{"formula": "Eu₂YBe₂Si₄", "sg": "P3̄m1, #164", "xc": "r2SCAN", "rigidity modulus [GPa]": 64, "Young's modulus [GPa]": 149}
{"formula": "SrCoReO₆", "sg": "P4/nmm, #129", "xc": "r2SCAN+U", "ΔHf [eV atom⁻¹]": -2.00}
{"formula": "Li₈MgGe", "sg": "R3̄m, #166", "xc": "PBE", "ΔHf [eV atom⁻¹]": -0.15}
{"formula": "SrPbP2Se6", "sg": "Pc", "xc": "r2SCAN+rVV10", "volume [Å³ per atom]": 26.4}
{"formula": "CoNiGa₂", "sg": "P4/mmm, #123", "xc": "r2SCAN", "ΔHf [eV atom⁻¹]": -0.28}
{"formula": "YNpCN", "sg": "P4/nmm, #129", "xc": "r2SCAN", "volume [Å³ per atom]": 15.5}
{"formula": "RbLiAl₂Se₄", "sg": "P2₁/m, #11", "xc": "HSEsol", "ΔHf [eV atom⁻¹]": -1.23}
{"formula": "KMoO3", "sg": "Pm-3m", "xc": "HSE06", "ΔHf [eV atom⁻¹]": -1.96}
{"formula": "NaTlS₂", "sg": "R3̄m, #166", "xc": "r2SCAN", "ΔHf [eV atom⁻¹]": -0.69}
{"formula": "CsNaSiAs₂", "sg": "Cmme, #67", "xc": "PBE", "magnetic moment per atom [Bohr magnetons per atom]": 0.00}
{"formula": "CoZn", "sg": "Pm3̄m, #221", "xc": "PBE", "maximum magnetic moment on an individual atom [Bohr magnetons]": 0.69, "μ_0M_s [T]": 0.31, "magnitude of the spin polarisation P at the Fermi energy [%]": 88, "E(lowest non-FM order) − E(FM) [meV per magnetic atom]": 10}
{"formula": "Li₇O₂N", "sg": "Immm, #71", "xc": "PBE", "density [g/cm^3]": 1.90, "energy relative to competing phases [meV per atom]": 109, "cohesion energy [eV atom⁻¹]": 3.43}
{"formula": "β-LiVO(PO₄)", "xc": "r2SCAN+U", "density [g/cm^3]": 3.35, "energy relative to competing phases [meV per atom]": -37}
{"formula": "MnCN₂", "sg": "Pnnm, #58", "xc": "HSE06", "calculated electronic band gap [eV]": 3.09, "experiment": "MnCN2 (R-3m): band gap = 3.4 eV (powder, 295 K, N K-edge X-ray emission and absorption)"}
{"formula": "LiMg₅NiCrO₈", "sg": "Immm, #71", "xc": "r2SCAN+rVV10", "volume [Å³ per atom]": 9.0}
{"formula": "BaFeO₃", "sg": "P6₃/mmc, #194", "xc": "r2SCAN+U", "maximum magnetic moment on an individual atom [Bohr magnetons]": 3.46, "μ_0M_s [T]": 0.00, "magnitude of the spin polarisation P at the Fermi energy [%]": 0.0, "E(lowest non-FM order) − E(FM) [meV per magnetic atom]": -11, "experiment": "BaFeO3 (cubic perovskite, Pm-3m): saturation moment per atom = 0.7 μB (powder, in a saturating field, magnetisation)"}
{"formula": "NaCu₄Te₂Se", "sg": "R3m, #160", "xc": "r2SCAN", "ΔHf [eV atom⁻¹]": -0.26}
{"formula": "CuSi₄P₃", "sg": "Pmm2, #25", "xc": "HSE06 with spin-orbit coupling", "calculated electronic band gap [eV]": 0.22}
{"formula": "Na2MgCl4", "sg": "Pbam", "xc": "PBE", "volume [Å³ per atom]": 23.1}
{"formula": "half-Heusler LiBeAs", "xc": "HSE06", "calculated min. direct gap [eV]": 3.65, "density [g/cm^3]": 3.77, "energy relative to competing phases [meV per atom]": 61, "experiment": "LiBeAs (ZrSiS type, P4/nmm): density = 3.41 g/cm³ (single crystal)"}
{"formula": "Co2NiGe2", "sg": "P-6m2", "xc": "r2SCAN", "maximum magnetic moment on an individual atom [Bohr magnetons]": 1.53, "μ_0M_s [T]": 0.00, "magnitude of the spin polarisation P at the Fermi energy [%]": 0.0, "E(lowest non-FM order) − E(FM) [meV per magnetic atom]": -71}
{"formula": "V₂MnRu₄Sn", "sg": "P4/mmm, #123", "xc": "r2SCAN", "volume [Å³ per atom]": 14.3}
{"formula": "MnCu₃As", "sg": "P4/nmm, #129", "xc": "r2SCAN+rVV10", "volume [Å³ per atom]": 13.2}
{"formula": "EuMgPd₂", "sg": "Fm3̄m, #225", "xc": "PBE", "volume [Å³ per atom]": 20.4}
{"formula": "MgInF₃", "sg": "R3̄, #148", "xc": "r2SCAN", "optical dielectric constant calculated with r2SCAN": 3.54}
{"formula": "LiBaAcTe₃", "sg": "Cmcm, #63", "xc": "PBE", "volume [Å³ per atom]": 37.1}
{"formula": "TlRaO2Br", "sg": "P4mm", "xc": "r2SCAN+rVV10", "magnetic moment per atom [Bohr magnetons per atom]": 0.00}
{"formula": "K₂CuMoF₆", "sg": "Fm3̄m, #225", "xc": "r2SCAN", "magnetic moment per atom [Bohr magnetons per atom]": 0.00}
{"formula": "NaLi(N₃)₂", "sg": "C2/m, #12", "xc": "r2SCAN", "magnetic moment per atom [Bohr magnetons per atom]": 0.00}
{"formula": "ZnGe2P2", "sg": "I41/amd", "xc": "r2SCAN", "volume [Å³ per atom]": 20.6}
{"formula": "CuScP₂Se₆", "sg": "P3̄1c, #163", "xc": "r2SCAN+rVV10", "magnetic moment per atom [Bohr magnetons per atom]": 0.00}
{"formula": "Ta5OsB4", "sg": "P4/m", "xc": "PBE", "ΔHf [eV atom⁻¹]": -0.65}